BaZnO2 (P3121): calculated and measured properties

### Lattice constant c
| source | value | notes |
|---|---|---|
| DFT (PBE) | 6.826 Å | calculated |
| DFT (PBEsol) | 6.699 Å | calculated |
| hybrid DFT (HSE06) | 6.727 Å | calculated |
| DFT (r2SCAN) | 6.729 Å | calculated |
| measured | 6.707 Å | diffraction |
| measured | 6.734 Å | hexagonal, distorted low-quartz type |

### Lattice constant a
| source | value | notes |
|---|---|---|
| DFT (r2SCAN) | 5.88 Å | calculated |
| hybrid DFT (HSE06) | 5.887 Å | calculated |
| DFT (PBE) | 5.97 Å | calculated |
| DFT (PBEsol) | 5.864 Å | calculated |
| measured | 5.927 Å | hexagonal, distorted low-quartz type |
| measured | 5.886 Å | hexagonal, distorted low-quartz type |

### Volume
| source | value | notes |
|---|---|---|
| AFQMC on the volume (with the RPA's size correction) | 16.82 Å³/atom | calculated |
| SCAN+rVV10 | 16.6 Å³/atom | calculated |
| hybrid DFT (HSE06) | 16.83 Å³/atom | calculated |
| SevenNet-0 (machine-learned potential) | 17.57 Å³/atom | calculated |
| DFT (PBEsol) | 16.45 Å³/atom | calculated |
| PBE0 | 16.81 Å³/atom | calculated |
| DFT (LDA) | 16.09 Å³/atom | calculated |
| DFT (r2SCAN) | 16.79 Å³/atom | calculated |
| r²SCAN+D3(BJ) | 16.6 Å³/atom | calculated |
| SevenNet-l3i5 (machine-learned potential) | 17.57 Å³/atom | calculated |
| BEEF-vdW | 17.62 Å³/atom | calculated |
| r²SCAN0 | 16.6 Å³/atom | calculated |
| DFT (PBE) | 17.4 Å³/atom | calculated |
| r²SCAN+U | 16.79 Å³/atom | calculated |
| measured | 17.00 Å³/atom | diffraction |
| measured | 16.84 Å³/atom | diffraction |